Computed values

Crystal; Symmetry; Theory; Result; experiment
triclinic C₁₈H₁₅NO₆; P1̄; r2SCAN+rVV10; mean atomic volume 9 Å³/atom; -
Cs2CoCl4; Pnma; r2SCAN+U+rVV10; "principal component of the electric field gradient at the cobalt site 1.25 ×10²¹ V/m²; EFG asymmetry (Co) 0.77; magnitude of CQ(Co) 12.7 MHz; highest ν_NQR(Co) 2.55 MHz"; -
triclinic MnGeO; P1; r²SCAN; formation energy per atom -1.0 eV atom⁻¹; -
tetragonal Sc₂Ni₂Rh₄B; I4/mmm; r²SCAN; mean imaginary part of the interband dielectric function from 800 to 2500 nm 29; -
CaLaBi6; P4/mmm; r2SCAN+rVV10; density of states at the Fermi energy 0.48 per eV per atom; -
monoclinic TiVN; P2₁/c; r²SCAN; "intraband plasma frequency 2.43 eV; root-mean-square Fermi velocity 2.35 ×10⁵ m/s; bulk resistivity × electron mean free path 21.1 ×10⁻¹⁶ Ω m²; lowest Drude plasma frequency 2.20 eV; maximum plasma frequency 2.64 eV; resistivity–mean free path product along the best axis 18.5 ×10⁻¹⁶ Ω m²"; -
monoclinic Li₃Nd₂(BO₃)₃; P2₁/c; r²SCAN; mean atomic volume 10 Å³/atom; volume 10.29 Å³/atom (diffraction)
CaLaCu3; Cmcm; r²SCAN; "calcium 3d density of states at the Fermi energy per eV per calcium atom 0.49; lanthanum 5d density of states at the Fermi energy per eV per lanthanum atom 1.08; lanthanum 4f density of states at the Fermi energy per eV per lanthanum atom 0.11; copper 3d density of states at the Fermi energy per eV per copper atom 0.063"; -
tetragonal Pt₂Zn; I4/mmm; r²SCAN; "L* (CIELAB colour) 82; redness (a*) 1; color parameter b* 6; C* value in CIELAB color space 6"; -
hexagonal NbS₂; P6̄m2; r2SCAN+rVV10; "average Bader volume of Nb 12.6 Å3; average Bader volume of S 23.2 Å3"; -
C4H15N5O5S; P-1; r2SCAN+rVV10; "H–O nearest-neighbor distance 0.98 Å; H–N nearest-neighbor distance 1.02 Å; C–H nearest-neighbor distance 1.09 Å; C–N nearest-neighbor distance 1.32 Å; O–S nearest-neighbor distance 1.48 Å"; -
tetragonal Yb₂MgSi₂; P4/mbm; r²SCAN; "Yb 5d orbital occupancy per atom 2.2; occupied Yb 5d band centre relative to EF -2.65 eV; Yb 4f orbital occupancy per atom 13.6; occupied Yb 4f band centre relative to EF -0.70 eV; Si 3p orbital occupancy per atom 3.1; occupied Si 3p band centre relative to EF -2.42 eV"; -
monoclinic Tl₂BiFeO₆; C2/c; r2SCAN+U; "principal component of the electric field gradient at the iron site 1.56 ×10²¹ V/m²; EFG asymmetry (Fe) 0.86"; -
orthorhombic PbRh₃O₆; Cmmm; r²SCAN; mean atomic volume 12 Å³/atom; -
Tl6Br5F; C2/m; r2SCAN+rVV10; "Tl–F nearest-neighbor distance 2.76 Å; Tl–Br nearest-neighbor distance 3.18 Å"; -
tetragonal CoFeCrO₄; P4₁22; r2SCAN+U; total magnetic moment per atom 0.3 μB/atom; CoFeCrO4 (spinel, Fd-3m): saturation moment per atom 0.143 μB
Rb5AgBi2; R-3m; HSE; computed VBM–CBM gap 0.8 eV; -
tetragonal Nb₄Mn₅Al; P4/mmm; r²SCAN; "interband contribution to ε2 at 0.5 eV 61; interband contribution to ε2 at 0.75 eV 47; interband contribution to ε2 at 1 eV 42; interband contribution to ε2 at 1.25 eV 36; interband contribution to ε2 at 1.5 eV 35; interband contribution to ε2 at 2 eV 32"; -
Ta2MnPt9; P4/mmm; r²SCAN; "average partial charge on tantalum by Bader partitioning 1.87 e; average partial charge on manganese by Bader partitioning 1.09 e; average partial charge on platinum by Bader partitioning -0.54 e"; -
CaHfAsP; R3m; r²SCAN; "interband contribution to ε2 at 0.5 eV 1.7; interband contribution to ε2 at 0.75 eV 0.37; interband contribution to ε2 at 1 eV 1.8; interband contribution to ε2 at 1.25 eV 15; interband contribution to ε2 at 1.5 eV 20; interband contribution to ε2 at 2 eV 16"; -
monoclinic Ta₂CoSi₂; C2/m; r²SCAN; "intraband plasma frequency 2.01 eV; root-mean-square Fermi velocity 2.89 ×10⁵ m/s; bulk resistivity × electron mean free path 38.0 ×10⁻¹⁶ Ω m²; lowest Drude plasma frequency 1.85 eV; maximum plasma frequency 2.28 eV; resistivity–mean free path product along the best axis 29.3 ×10⁻¹⁶ Ω m²"; -
rhombohedral Sc₇RhCl₁₂; R3̄; r²SCAN; mean atomic volume 24 Å³/atom; -
BaV10S16; P-1; r²SCAN; "elastic stiffness constant C44 37.9 GPa; elastic stiffness constant C55 44.6 GPa; elastic stiffness constant C66 40.2 GPa; elastic stiffness constant C14 5.8 GPa; elastic stiffness constant C15 -0.3 GPa; elastic stiffness constant C16 -2.6 GPa"; -
orthorhombic Ba₂Cu₃Au; Fmmm; r²SCAN; "bare Drude plasma energy 3.74 eV; smallest eigenvalue of the unscreened plasma frequency tensor 3.36 eV; lowest plasmon energy 6.79 eV; plasmonic quality factor −ε1/ε2 at 633 nm 0.31; percentage of solar radiation absorbed by an opaque slab 46 %; luminous transmittance T_lum for a 10 nm thin film 38 %"; -